First-principles data

1. In3PTe3 (space group Pmn21), (011) surface plane: r2SCAN surface energy 0.43 J m-2
2. Bi2GeTe4 (space group R-3m): r2SCAN splitting between the top two valence bands at the VBM 1.15 eV
3. Mg4MnPd15 (space group P4/mmm): r2SCAN (remark: the magnetic order is undecided) maximum local moment m_max 4.17 μ_B, magnetisation μ_0M 0.00 T, absolute spin polarisation at the Fermi level 0.00 %, magnetic energy difference ΔE = E_other − E_FM (lowest-energy other order) -2 meV per magnetic atom
4. Pt2HfSi (space group Pnma), neutral Hf vacancy defect (Vac_{Hf}): r2SCAN change in net spin moment caused by a single vacancy 0.00 μ_B
5. Sc2Co (space group I4/mmm), no spin: r2SCAN density ρ 4.40 g/cc, D(E_F) 1.034 per eV per atom
6. Co4Ga3Ge (space group P4/mmm): r2SCAN modulus of elasticity in shear 70 GPa, Young's modulus 186 GPa
7. CaFe2O4-type BaLa2O4: r2SCAN volume per atom 17.9 A^3/atom
8. Ag2CdSiTe3Se (space group Cm): r²SCAN+rVV10 ΔH_f -0.23 eV/atom
9. Ta2Ni3Ru3 (space group P-6m2): r2SCAN (remark: the magnetic order is undecided) maximum local moment m_max 0.29 μ_B, magnetisation μ_0M 0.10 T, absolute spin polarisation at the Fermi level 5 %, magnetic energy difference ΔE = E_other − E_FM (lowest-energy other order) 3 meV per magnetic atom
10. CClF3 (R-13) (space group Cmc21): DD-RSH-CAM calculated band gap 12.17 eV
11. HoFeAl (space group Amm2): r2SCAN volume per atom 18.1 A^3/atom
12. Ca12Pd6ZnIn48 (space group Cmmm), no spin: r2SCAN volume per atom 24.3 A^3/atom
13. Sc3RhO6 (space group Ia-3): an optimally tuned hybrid with spin-orbit coupling calculated band gap 3.19 eV
14. LiGdTe2 (space group P3m1): r2SCAN (remark: the magnetic order is undecided) magnetization M 1.75 μB per atom
15. Y3Te2 (space group R-3m): r2SCAN maximum local moment m_max 0.19 μ_B, magnetisation μ_0M 0.05 T, absolute spin polarisation at the Fermi level 45 %, magnetic energy difference ΔE = E_other − E_FM (lowest-energy other order) 5 meV per magnetic atom
16. HgGeS (space group P21/m): r2SCAN magnetization M 0.00 μB per atom
17. La2Cu5Zn12 (space group R-3m): r²SCAN+rVV10 density ρ 7.85 g/cc, energy above the convex hull of competing phases 20 meV per atom, E_coh 2.86 eV/atom, D(E_F) 0.39 per eV per atom
18. Ta2Ni3S8 (space group Pbam): HSE06 calculated minimum direct band gap 1.18 eV, calculated band gap including spin-orbit coupling 1.03 eV
19. zircon-type lutetium vanadate (space group I41/amd), against: water: DD-RSH-CAM bandgap calculated with the DD-RSH-CAM functional 5.99 eV [measured: band gap = 3.8 eV (single crystal)]
20. Pd6S (space group P4/mmm): r2SCAN K_0 167 GPa
21. Y15MnO16(O2)8 (space group Cm): r2SCAN (remark: the magnetic order is undecided) maximum local moment m_max 3.30 μ_B, magnetisation μ_0M 0.08 T, magnetic energy difference ΔE = E_other − E_FM (lowest-energy other order) 0.0 meV per magnetic atom
22. RbBa4Sb3O (space group I4/mcm), (110) surface: r²SCAN+rVV10 surface energy 0.63 J m-2
23. LaNiSn2 (space group Cmcm): r²SCAN+rVV10 magnetization M 0.00 μB per atom
24. Nb2C (niobium subcarbide) (space group Fd-3m), (210) surface plane: r2SCAN E_vac − E_F 3.59 eV
25. Ga4As3N (space group P-43m), (110) surface plane: r²SCAN+rVV10 surface energy 0.69 J m-2
26. Zn2Ge2SbP3 (space group C2): r²SCAN+rVV10 calculated minimum direct band gap 1.00 eV
27. Hf5Ga3 (space group P63/mcm): r²SCAN+rVV10 ΔH_f -0.53 eV/atom [measured: formation enthalpy = -363.2 kJ/mol (298 K, direct synthesis calorimetry)]
28. Cs2SrBr4 (space group I4/mmm): r2SCAN K_0 15 GPa
29. Rb2Te3 (space group Pnma), (201) surface plane: the study of adsorption in HSE06+D4 (starting from r²SCAN+rVV10's structures) CO adsorption energy (HSE06+D4) -0.21 eV
30. La2In3Bi3 (space group Pmmm): r²SCAN+rVV10 elongation of the equilibrium crystal habit 1.03, flatness of the crystal's equilibrium form 1.074, average surface energy γ_avg of the Wulff particle 0.70 J m-2, ΔE_f (5 nm particle) -0.476 eV/atom, degree of sphericity of the equilibrium crystal habit 0.94
31. AgAsTeO6 (space group P312): r2SCAN average surface energy γ_avg of the Wulff particle 0.66 J m-2, proportion of the equilibrium particle surface occupied by the dominant facet type 29 %, flatness of the crystal's equilibrium form 2.056, elongation of the equilibrium crystal habit 1, degree of sphericity of the equilibrium crystal habit 0.87, ΔE_f (5 nm particle) -0.916 eV/atom
32. Rh3InSnSe2 (space group R-3m): HSE06 calculated minimum direct band gap 0.50 eV, calculated band gap including spin-orbit coupling 0.18 eV